Calculated properties

formula & symmetry & case & theory & result & experiment \\
\hline
TiNbC & I4$_1$md & - & DFT (r2SCAN) & ρ$_{ph}$(300 K) in the ab plane 34.06 micro-ohm cm; phonon-induced electrical resistivity in the c direction at 300 K 41.43 micro-ohm cm; electron-phonon coupling parameter 0.439; electronic MFP λ$_e$ (T = 300 K) 3.910 nm & - \\
Zr2PdIn & P4/mmm & - & DFT (r2SCAN) & ρ$_{ph}$(300 K) in the ab plane 31.70 micro-ohm cm; phonon-induced electrical resistivity in the c direction at 300 K 25.30 micro-ohm cm; electron-phonon coupling parameter 0.495; electronic MFP λ$_e$ (T = 300 K) 5.035 nm & - \\
full-Heusler ScPd$_2$Sn & - & +2% [001] uniaxial strain & DFT (PBEsol) & ρ$_{ph}$(300 K) in the ab plane 54.90 micro-ohm cm; phonon-induced electrical resistivity in the c direction at 300 K 50.83 micro-ohm cm; electron-phonon coupling parameter 0.768; electronic MFP λ$_e$ (T = 300 K) 3.282 nm & unstrained ScPd2Sn (Fm-3m): electron–phonon coupling constant 0.52 (polycrystal, by McMillan's formula, inverted McMillan formula from Tc and the Debye temperature); unstrained ScPd2Sn (Fm-3m): resistivity 86.38 μΩ cm (polycrystal, 300 K, ac van der Pauw four-probe) \\
WP & I41md & - & DFT (r2SCAN) & ρ$_{ph}$(300 K) in the ab plane 29.13 micro-ohm cm; phonon-induced electrical resistivity in the c direction at 300 K 24.08 micro-ohm cm; electron-phonon coupling parameter 0.668; electronic MFP λ$_e$ (T = 300 K) 4.498 nm & WP (Pnma): electron–phonon coupling constant 0.453 (single crystal, by McMillan's formula, McMillan formula); WP (orthorhombic MnP-type (B31), Pnma): resistivity 40 μΩ cm (single crystal, 295 K, four-probe resistivity) \\
TiAuZn$_4$ & P6/mmm & keeping the ZrAuZn$_4$ lattice & DFT (r2SCAN) & ρ$_{ph}$(300 K) in the ab plane 38.30 micro-ohm cm; phonon-induced electrical resistivity in the c direction at 300 K 23.61 micro-ohm cm; electron-phonon coupling parameter 0.566; electronic MFP λ$_e$ (T = 300 K) 4.067 nm & - \\
Y$_2$NiMg & P4/mmm & keeping the Y$_2$NiZn lattice & DFT (PBEsol) & ρ$_{ph}$(300 K) in the ab plane 23.33 micro-ohm cm; electron-phonon coupling parameter 0.361; electronic MFP λ$_e$ (T = 300 K) 5.478 nm & - \\
PdPtGe & P6$_3$mc & - & DFT (r2SCAN) & ρ$_{ph}$(300 K) in the ab plane 6.877 micro-ohm cm; phonon-induced electrical resistivity in the c direction at 300 K 8.330 micro-ohm cm; electron-phonon coupling parameter 0.241; electronic MFP λ$_e$ (T = 300 K) 16.27 nm & - \\
LaY2NO2 & P-3m1 & on the lattice of LaSc2NO2 & DFT (PBEsol) & ρ$_{ph}$(300 K) in the ab plane 9.784 micro-ohm cm; phonon-induced electrical resistivity in the c direction at 300 K 13.78 micro-ohm cm; electron-phonon coupling parameter 0.295; electronic MFP λ$_e$ (T = 300 K) 16.22 nm & - \\
TiIrRhIn & I$\bar{4}$m2 & - & DFT (r2SCAN) & ρ$_{ph}$(300 K) in the ab plane 56.98 micro-ohm cm; phonon-induced electrical resistivity in the c direction at 300 K 5.762 micro-ohm cm; electron-phonon coupling parameter 0.228; electronic MFP λ$_e$ (T = 300 K) 14.51 nm & - \\
HfCuGa$_5$ & P4/mmm & - & DFT (r2SCAN) & ρ$_{ph}$(300 K) in the ab plane 25.43 micro-ohm cm; phonon-induced electrical resistivity in the c direction at 300 K 29.26 micro-ohm cm; electron-phonon coupling parameter 0.793; electronic MFP λ$_e$ (T = 300 K) 4.768 nm & - \\
LaNb$_2$Al$_4$ & I4/mmm & - & DFT (r2SCAN) & ρ$_{ph}$(300 K) in the ab plane 87.67 micro-ohm cm; phonon-induced electrical resistivity in the c direction at 300 K 51.06 micro-ohm cm; electron-phonon coupling parameter 0.936; electronic MFP λ$_e$ (T = 300 K) 2.391 nm & - \\
ZrCuAl & P$\bar{6}$m2 & - & DFT (PBEsol) & ρ$_{ph}$(300 K) in the ab plane 54.56 micro-ohm cm; phonon-induced electrical resistivity in the c direction at 300 K 80.91 micro-ohm cm; electron-phonon coupling parameter 0.568; electronic MFP λ$_e$ (T = 300 K) 3.591 nm & - \\